Calculations on BaCaBeSb2 (Cmc21) with GGA-PBEsol yield a mean atomic volume of 28.9 Å^3/atom.
With N12, we obtain for rock-salt CaO (Fm-3m) (+1.6% biaxial strain in the (111) plane) a mean atomic volume of 13.8 Å^3/atom. Experimentally, unstrained CaO (Fm-3m) has a volume of 13.95 Å³/atom (298 K, diffraction).
With GGA-PBEsol, we obtain for the Mg-Ta-Pt compound MgTaPt₂ (Pmm2) a mean atomic volume of 15.9 Å^3/atom.
Calculations on the Co-Fe compound CoFe (R-3m) with r²SCAN yield a mean atomic volume of 11.4 Å^3/atom. In experiments on CoFe (Pm-3m), the volume is 11.66 Å³/atom (diffraction).
Calculations on CsCdAs (cesium cadmium arsenide) (P4/nmm) with GGA-PBEsol yield a mean atomic volume of 30.6 Å^3/atom.
Calculations on Cr3Si (Pm-3n) with HSE yield a mean atomic volume of 11.0 Å^3/atom. When it is measured, the volume is 11.81 Å³/atom (diffraction).
Calculations on CuAs₃O₈ (C2/m) with r2SCAN+rVV10 yield a mean atomic volume of 12.4 Å^3/atom.
Calculations on ordered GaP₀.₈Sb₀.₂ (I-4m2) with r²SCAN yield a mean atomic volume of 21.8 Å^3/atom.
Calculations on La2CuBiS5 (Ima2) with r2SCAN+D4 yield a mean atomic volume of 21.7 Å^3/atom.
Calculations on Sn₃Si₅GeC₃ (Cm) (+3% biaxial strain in the (001) plane) with vdW-DF2 yield a mean atomic volume of 20.9 Å^3/atom.
With r²SCAN, we obtain for FeCo₂AlC (iron cobalt aluminum carbide) (P4/mmm) a mean atomic volume of 10.5 Å^3/atom.
Calculations on CuSiP₂ (I-42d) with HSE03 yield a mean atomic volume of 17.9 Å^3/atom.
With rVV10, we obtain for TiVI₆ (titanium vanadium iodide) (P-31m) (remark: not the ground state) a mean atomic volume of 35.4 Å^3/atom.
Calculations on PbRuTeO₆ (P312) (-2% biaxial strain in the (0001) plane) with r²SCAN yield a mean atomic volume of 14.0 Å^3/atom.
With HSE, we obtain for Li5Ni (P-62m) a mean atomic volume of 15.6 Å^3/atom.
With r2SCAN+D3(BJ)-ATM, we obtain for the W-Al compound WAl (Fd-3m) a mean atomic volume of 14.9 Å^3/atom.